Comparing methods with experiment: lattice constant a

### Pr3InN (Pm-3m)
| source | value | notes |
|---|---|---|
| PBEsol | 4.851 Å | calculated |
| measured | 5.01 Å | diffraction |

### Ba3CdTa2O9 (P-3m1)
| source | value | notes |
|---|---|---|
| HSE06 | 5.879 Å | calculated |
| PBE | 5.95 Å | calculated |
| measured | 5.871 Å | powder XRD |
| measured | 5.88 Å | powder XRD |

### Cs2LiScCl6 (R-3m)
| source | value | notes |
|---|---|---|
| r2SCAN | 7.309 Å | calculated |
| PBEsol | 7.207 Å | calculated |
| measured | 7.3 Å | 12L, powder X-ray diffraction |
| measured | 7.296 Å | diffraction |

### KTmSe2 (R-3m)
| source | value | notes |
|---|---|---|
| PBEsol | 4.14 Å | calculated |
| measured | 4.135 Å | 295 K, powder XRD |

### Na2Fe2OSe2 (I4/mmm)
| source | value | notes |
|---|---|---|
| r2SCAN | 4.081 Å | calculated |
| PBEsol | 4.004 Å | calculated |
| measured | 4.107 Å | 300 K, powder X-ray diffraction |

### Ruddlesden-Popper SrGd2Al2O7
| source | value | notes |
|---|---|---|
| PBEsol | 3.703 Å | calculated |
| PBE+U | 3.743 Å | calculated |
| measured | 3.707 Å | Sr3Ti2O7 type, powder |

### cubic La2O3 (Ia-3)
| source | value | notes |
|---|---|---|
| r²SCAN+rVV10 | 11.35 Å | calculated |
| rVV10 | 11.46 Å | calculated |
| PBE | 11.4 Å | calculated |
| PBEsol | 11.28 Å | calculated |
| HSE06 | 11.35 Å | calculated |
| r2SCAN | 11.38 Å | calculated |
| LDA | 11.2 Å | calculated |
| PBE0 | 11.35 Å | calculated |
| measured | 11.38 Å | bixbyite type |

### ErCo3B2 (P6/mmm)
| source | value | notes |
|---|---|---|
| PBEsol | 4.948 Å | calculated |
| measured | 5.006 Å | diffraction |
| measured | 5.003 Å | 298 K |
| measured | 5.004 Å | X-ray diffraction |

### LiAlO2 (R-3m)
| source | value | notes |
|---|---|---|
| LDA | 2.848 Å | calculated |
| measured | 2.8 Å | powder, X-ray diffraction |
| measured | 2.799 Å | α |
| measured | 2.801 Å | α, NaHF2 type |

### Mn3CoSi (P213)
| source | value | notes |
|---|---|---|
| PBEsol | 5.97 Å | calculated |
| measured | 6.245 Å | 295 K, Guinier X-ray powder diffraction |
| measured | 6.26 Å | - |

### CsCl-type LaAg (Pm-3m)
| source | value | notes |
|---|---|---|
| BEEF-vdW | 3.863 Å | calculated |
| LDA | 3.706 Å | calculated |
| PBEsol | 3.752 Å | calculated |
| optB86b-vdW | 3.781 Å | calculated |
| HSE06 | 3.84 Å | calculated |
| r2SCAN | 3.816 Å | calculated |
| PBE | 3.831 Å | calculated |
| PBE0 | 3.839 Å | calculated |
| measured | 3.78 Å | CsCl type, 298 K |
| measured | 3.79 Å | CsCl type |
| measured | 3.814 Å | CsCl type, polycrystal, 298 K, X-ray diffraction |
| measured | 3.815 Å | 295 K |

### ThCr2Si2-type Co2TlS2
| source | value | notes |
|---|---|---|
| PBE | 3.729 Å | calculated |
| measured | 3.741 Å | X-ray diffraction |